Calculated properties

BaSrZr2O6 (space group Imm2) was studied in PBEsol, where its conduction-band effective mass equals 0.65 mₑ.
InTaScC (space group P6̄m2) (P6̄m2 ordering, 33% unlike pairs) was studied in PET-MAD-S 1.6 (machine-learned potential), where its average volume per atom equals 16.6 A^3/atom.
Within PBE, In₂Sc₂YN₅ (space group Cm) ((001)-plane biaxial strain: -3%) is found to have an average in-plane stress (σ_xx + σ_yy)/2 (tensile > 0) of -11.39 GPa.
Within SCAN, ordered Zr₀.₅Ti₀.₅N (space group P6̄m2) ((0001)-plane biaxial strain: -1.5%) is found to have a density of states within about 0.2 eV of the Fermi energy of 0.294 states/eV per atom, an energy relative to the unstrained structure of 8.148 meV per atom and an average in-plane stress (σ_xx + σ_yy)/2 (tensile > 0) of -9.555 GPa.
ordered Mg₀.₅Zn₀.₅O (space group R3̄m) was studied in rigid-ion Morse (force field), where its polycrystalline shear modulus in the Voigt-Reuss-Hill approximation equals 106.8 GPa, its Hill Young's modulus E_H equals 267.1 GPa and its energy relative to the Pmn21 phase equals -122.7 meV per atom.
Within MACE-MPA-0 (machine-learned potential), W4SeTe7 (space group Pm) (remark: doubtful: it includes the strain energy of another functional's geometry) is found to have a formation energy of -0.15 eV atom⁻¹.
Nb₂Zr₂HfO₁₀ (space group R3̄m) was studied in MACE-MPA-0 (machine-learned potential), where its polycrystalline shear modulus in the Voigt-Reuss-Hill approximation equals 89.78 GPa, its Hill Young's modulus E_H equals 241.3 GPa, its C11 equals 377.4 GPa, its C12 equals 169.8 GPa, its C13 equals 227.1 GPa and its C33 equals 315.9 GPa.
TiZrBa₂O₆ (space group Amm2) was studied in LDA (remark: doubtful), where its hole effective mass (harmonic mean over directions) equals 1.198 mₑ.
Within r2SCAN, PbTi₂MnO₆ (space group R3) is found to have a net magnetic moment μ of 0.50 Bohr magnetons per atom.
SnBiPd₅ (space group R3m) was studied in PBEsol, where its calculated electronic band gap equals 0.00 eV.
In experiments on unstrained BN (F-43m), the volume is 5.91 Å³/atom (diffraction). Within GFN1-xTB (tight binding), BN (space group Fmm2) ((010)-plane biaxial strain: +0.75%) is found to have an average volume per atom of 9.4 A^3/atom.
FeNiB2 (space group Pmc21) was studied in LDA (remark: doubtful), where its density of states within about 0.2 eV of the Fermi energy equals 0.233 states/eV per atom.
Within r2SCAN+D3(BJ), InB₅N₃P₃ (space group Amm2) is found to have an average volume per atom of 13.6 A^3/atom.
MgScYO4 (space group Aem2) was studied in r2SCAN (remark: doubtful), where its hole effective mass (harmonic mean over directions) equals 1.296 mₑ.
ordered Ga₀.₅Al₀.₅N (space group Cm) (under biaxial strain of +2% in the (010) plane, other dimensions fixed) was studied in PBE, where its ⟨d_NN⟩ equals 1.942 Å, its smallest first-neighbour distance of gallium equals 1.975 Å and its largest Ga–ligand distance in the first coordination shell equals 2.008 Å.
ordered TaSi₀.₅Ge₀.₅ (space group Pmmm) was studied in PBEsol, where its calculated electronic band gap equals 0.00 eV.
Within LAK, Ag₂MgSiS₄ (space group I4̄) ((001)-plane biaxial strain: +4.5%) is found to have a calculated direct gap E_g,dir of 2.694 eV.
RbNiBr3 (space group P63/mmc) was studied in PBEsol+U, where its calculated electronic band gap equals 2.28 eV.
Within LDA+U, Co₂MgO₃ (space group P3m1) (remark: not the ground state; doubtful) is found to have a hole effective mass (harmonic mean over directions) of 0.782 mₑ.
In the lab, SnSSe (alloy, P-3m1) shows a band gap of 1.59 eV (nanostructure, diffuse reflectance). Within PBE0, SnSSe (space group P3m1) is found to have a calculated electronic band gap of 1.55 eV.
RuNi3Ge2Si2 (space group Pm) was studied in PBEsol, where its formation energy equals -0.48 eV atom⁻¹.
HfCuF₆ (space group P1̄) was studied in PBEsol, where its average volume per atom equals 15.7 A^3/atom.
As measured, PtPb4 (P4/nbm) has a volume of 26.55 Å³/atom (diffraction). Within PET-OMAD-S (machine-learned potential), PtPb4 (space group P4/nbm) is found to have an average volume per atom of 26.9 A^3/atom.
SnFeCu₂Se₄ (space group Fmm2) was studied in PBE, where its average volume per atom equals 23.6 A^3/atom.